DFT results

## Ge3Si5 (space group No. 38), +2% (100) biaxial strain
DFT (r2SCAN) results
orientationally averaged effective hole mass (harmonic average): 0.162 mₑ

## AlSb
PBE+D3(BJ) results
bulk modulus B_0: 55 GPa
experiment: bulk modulus = 57.3 GPa (4-coordinated)

## RuWO5 (space group No. 107), [100], [001] shear strain component = +2.25%
DFT (PBEsol) results
near-Fermi-level density of states (DOS, window half-width ≈ 0.2 eV): 0.588 states/eV per atom
spin polarization ratio near the Fermi energy: -8.99 %
maximum atom-resolved spin moment: 0.406 Bohr magnetons
strain energy: 0.307 meV atom⁻¹
shear stress: 0.284 GPa

## rhombohedral Sb, at 1.5 GPa
PET-OMAD-S (machine-learned potential) results
average volume per atom: 28.7 A^3/atom
experiment: Sb (R-3m) at ambient pressure: volume = 30.20 Å³/atom (diffraction)

## B2 TaRu
DFT (PBE) results
average volume per atom: 16.0 A^3/atom
experiment: volume = 16.19 Å³/atom (diffraction)

## GaAl7N8 (space group Cm)
DFT (PBEsol) results
average volume per atom: 10.6 A^3/atom

## Sc2YN3 (space group No. 139)
DFT (LDA) results
near-Fermi-level density of states (DOS, window half-width ≈ 0.2 eV): 0.027 states/eV per atom

## W2S3Te (space group No. 44), under uniaxial strain of +1% in the [100] direction
rev-vdW-DF2 results
average volume per atom: 20.5 A^3/atom

## Na6SbBi (space group No. 187)
DFT (LDA) results
remark: doubtful; without LO-TO splitting
highest phonon wavenumber at q = 0 (without LO–TO splitting): 219 cm⁻¹

## cubic SrTiO3 (space group Pm-3m), +1% biaxial strain in the (111) plane
DFT (PBE) results
average volume per atom: 12.4 A^3/atom
experiment: unstrained SrTiO3 (Pm-3m): volume = 11.91 Å³/atom (diffraction)

## RhCu (space group Cmmm), at 12 GPa
DFT (PBE) results
near-Fermi-level density of states (DOS, window half-width ≈ 0.2 eV): 1.221 states/eV per atom
Fermi velocity averaged over the Fermi surface: 3.551 10⁵ m/s

## SrAl2PbO6 (space group No. 123), at 1.5 GPa
DFT (r2SCAN) results
near-Fermi-level density of states (DOS, window half-width ≈ 0.2 eV): 0.488 states/eV per atom

## CoNiSn2 (space group No. 58)
MACE-MPA-0 (machine-learned potential) results
formation energy from the elements: -0.11 eV/atom

## zinc-blende AlP (space group F-43m), on the lattice of GaP
DFT (PBEsol) results
Hill-averaged Poisson ratio: 0.287
isotropic aggregate V_P: 8.020 km/s
polycrystalline shear wave velocity: 4.380 km/s
Debye temperature from elastic constants: 534.8 K
experiment: unstrained AlP (F-43m): Debye temperature = 687 K (300 K)

## Hf2Nb2VN5 (space group I4/mmm)
PW91 results
remark: doubtful: the cells may be in different spin or electronic states, so their differences needn't come from the stated change
near-Fermi-level density of states (DOS, window half-width ≈ 0.2 eV): 0.410 states/eV per atom

## rock salt InAs, +1.6% biaxial (111) strain at constant perpendicular cell length
DFT (PBEsol) results
near-Fermi-level density of states (DOS, window half-width ≈ 0.2 eV): 0.582 states/eV per atom
Fermi velocity averaged over the Fermi surface: 8.329 10⁵ m/s
strain energy: 5.543 meV atom⁻¹
half-trace of the in-plane stress tensor (compression negative): 2.324 GPa